| Crystal | Symmetry | Functional | E_form [eV/atom] | experiment |
|---|---|---|---|---|
| Al3Ba4KSbZn2 | P-6m2 | r2SCAN | -0.46 | - |
| B2 CoTi | - | r2SCAN | -0.41 | formation enthalpy = -82.6 kJ/mol (298 K, direct synthesis calorimetry) |
| IrLi2Sn | F-43m | PBEsol | -0.39 | - |
| K2O4Zn3 | C2/c | r2SCAN | -1.59 | - |
| ordered Mg0.5Cd0.5O | Pna21 | r2SCAN | -2.02 | - |
| LaO6TaTe | P321 | r2SCAN | -2.62 | - |
| Li2GePo3 | Cmc21 | HSE06 | -0.43 | - |
| Au3Li2Sn | P-3m1 | r2SCAN | -0.42 | - |
| BCl4Li | I-4 | r2SCAN | -1.41 | - |
| ClFSn | Aem2 | r2SCAN | -1.78 | - |
| Cs6OSe2 | Fm-3m | HSE06+D3 | -1.24 | - |
| Au2CuZn | Fm-3m | r2SCAN | -0.15 | - |
| VMoP2 | P-6m2 | PBEsol | -0.85 | - |
| elpasolite Cl6Cs2LiY | - | r2SCAN | -2.46 | - |
| NSiZr3 | Cmcm | r2SCAN | -1.30 | - |
| hexagonal CW | - | r2SCAN | -0.18 | formation enthalpy = -41 kJ/mol (298 K) |